First-principles data

Y2CuTe (space group Cmcm) by PET-OMat-S (machine-learned potential) => volume 26 Å³ per atom
orthorhombic HfW₂RuO₈ (space group Cmm2) by DFT-r2SCAN => volume 11 Å³ per atom
hexagonal Sc₃Ru₂PdIn₃ (space group P6̄2m) by DFT-r2SCAN => volume 19 Å³ per atom
tetragonal RuCu₄Ni₄ (space group I4/mmm) by HSE12s => volume 12 Å³ per atom
tetragonal Sc₂N (space group I4₁/amd) by DFT-PBEsol => volume 16 Å³ per atom
AgAu5Sn4Sb4 (space group P-1) by PET-MAD-S 1.6 (machine-learned potential) => volume 25 Å³ per atom
monoclinic Ag₂AuGaF₆ (space group C2/m) by DFT-HSE06 => volume 15 Å³ per atom
Cu2MgZnP4O14 (space group C2) by DFT-PBEsol => volume 11 Å³ per atom
W2Fe3P (space group P63/mmc) by DFT-r2SCAN => volume 12 Å³ per atom
LiLuTe2 (space group P-3m1) by r2SCAN+D3(BJ)-ATM => volume 27 Å³ per atom
Ge3SSeTe (space group Cm) by DFT-PBEsol => volume 22 Å³ per atom
rhombohedral TiVWFe₉ (space group R3m) by DFT-PBEsol => volume 11 Å³ per atom
monoclinic Ti₂V₄MoWSi₄ (space group Cm) by PET-OMAD-S (machine-learned potential) => volume 14 Å³ per atom
trigonal Ge₄Ga₄Bi₄SeS₃ (space group P3m1) by rev-vdW-DF2 => volume 27 Å³ per atom
tetragonal ScHfRhZn (space group P4mm) by DFT (LDA) => volume 16 Å³ per atom
monoclinic RhAgP₂O₈ (space group C2/m) by DFT-PBEsol (remark: doubtful) => volume 12 Å³ per atom
LaY3Hf2Zr2O14 (space group C2/m) by DFT-r2SCAN => volume 13 Å³ per atom
ZrTi5N (space group Cm) by PET-OMat-S (machine-learned potential) => volume 16 Å³ per atom
monoclinic GeSnS₂Te₂ (space group C2/m) by rev-vdW-DF2 => volume 26 Å³ per atom
LaIrSn3 (space group I4mm) by r2SCAN+SOC => volume 25 Å³ per atom
rhombohedral BaSb₂B₂O₇ (space group R32) by DFT-r2SCAN => volume 14 Å³ per atom
InAuAs2 (space group P-1) by DFT-r2SCAN => volume 22 Å³ per atom
VMn2Ga (space group Fm-3m) by DFT-PBEsol (remark: doubtful) => volume 12 Å³ per atom [experiment: volume 14.15 Å³/atom (diffraction)]
Fe2PdMn6 (space group C2/m) by PET-OMat-S (machine-learned potential) (remark: not the ground state) => volume 12 Å³ per atom
triclinic Ta₁₀CuPd (space group P1̄) by HSE12s => volume 17 Å³ per atom
ZnPo (space group F-43m) by DFT-PBEsol => volume 31 Å³ per atom [experiment: volume 31.39 Å³/atom (diffraction)]
trigonal B₃P₂As (space group P3m1) by DFT-r2SCAN => volume 12 Å³ per atom
ThCr2Si2-type ErFe₂Ge₂ (space group I4/mmm) by SevenNet-l3i5 (machine-learned potential) => volume 16 Å³ per atom
orthorhombic MnCr₂TeO₈ (space group Cmmm) by r2SCAN+rVV10 (remark: not the ground state) => volume 10 Å³ per atom
TaPt5 (space group C2/m) by DFT-r2SCAN => volume 16 Å³ per atom
orthorhombic MgCdAgCu (space group F222) by DFT-HSE06 => volume 17 Å³ per atom
Ni4TeSSe6 (space group Cm) by rev-vdW-DF2 => volume 18 Å³ per atom